Calculated properties

LDA (VWN) gives trigonal GeSi5 in P3m1, no. 156 ((0001) in-plane biaxial strain of -2.25%, no out-of-plane cell relaxation) a theoretical smallest direct gap of 1.576 eV.
PBE0 gives tetragonal scandium gallium aluminum nitride (ScGa2AlN4) in P-4m2, no. 115 ((110) in-plane biaxial strain of -3%, no out-of-plane cell relaxation) a theoretical smallest direct gap of 4.860 eV.
r2SCAN+SOC predicts that monoclinic strontium hafnium lead oxide (Sr4HfPbO8) in P2/m, no. 10 (sheared by +4.5% between the [001] and [010] axes) has a theoretical smallest direct gap of 2.423 eV.
HSE06 hybrid DFT gives trigonal francium lithium sulfide (FrLi3S2) in P-3m1, no. 164 ((10-10) in-plane biaxial strain of -2%) a theoretical smallest direct gap of 3.705 eV.
HSE06 hybrid DFT gives trigonal scandium indium gallium oxide (Sc2InGaO6) in P-3m1, no. 164 (pressurized to 1.5 GPa) a theoretical smallest direct gap of 3.852 eV.
HSE06 hybrid DFT predicts that rhombohedral ordered Sr0.5Ca0.5O in R-3m, no. 166 ((11-20) in-plane biaxial strain of -4.5%) has a theoretical smallest direct gap of 4.966 eV.
HSE06 hybrid DFT gives tetragonal BaSe3 (barium triselenide) in P-42_1m, no. 113 (lattice parameters set to BaTe3 values) a theoretical smallest direct gap of 1.877 eV. Experimentally, unstrained BaSe3 (P-421m) has a smallest direct gap of 1.7 eV (powder, optical absorption edge).
HSE06 hybrid DFT gives Cu2ZnGeTe4 in I-42m (-1.5% uniaxial strain along [110]) a theoretical smallest direct gap of 0.547 eV, an E_strain of 1.453 meV per atom and an applied uniaxial stress (σ > 0 for tension) of -1.090 GPa.